Computed values

Fe₃GaZr₂ in #166 / GGA-PBE / average volume per atom 14.9 A^3/atom
AlCaPt in #62 / r²SCAN / average volume per atom 19.9 A^3/atom; vs experiment: volume 19.82 Å³/atom (293 K, diffraction)
Li2RuZnP2 in P4/nmm / r²SCAN / average volume per atom 15.7 A^3/atom
STaW in #129 / GGA-PBE / average volume per atom 17.7 A^3/atom
CoGe₃Ni₃Sb in #6, no spin / r²SCAN / average volume per atom 14.2 A^3/atom
Bi₂NaO₆Ta in #146 / HSE / average volume per atom 14.6 A^3/atom
In₃RbS₅ in #10 / r2SCAN+rVV10 / average volume per atom 24.5 A^3/atom
CsLiO₃Pb in #11 / r2SCAN+rVV10 / average volume per atom 16.7 A^3/atom
AsCrNi in #189, no spin / r²SCAN / average volume per atom 12.2 A^3/atom; vs experiment: AsCrNi (P-62m): volume 13.09 Å³/atom (diffraction)
Fe2GeO5 in I41/amd / r2SCAN+U / average volume per atom 12.1 A^3/atom
Li₂Mg₃P₄Zn₂ in #111 / r2SCANh / average volume per atom 18.5 A^3/atom
LuPtAs in P63/mmc / r²SCAN / average volume per atom 19.4 A^3/atom
cobalt hydroxyphosphate in #9 / r²SCAN / average volume per atom 10.4 A^3/atom
BaNiS₃V in #63, no spin / r²SCAN / average volume per atom 18.9 A^3/atom
H₆MgNi₂ in #191 / r²SCAN / average volume per atom 7.1 A^3/atom
(C₂H₆O)(Br₂) in #15 / r2SCAN+D4 / average volume per atom 14.5 A^3/atom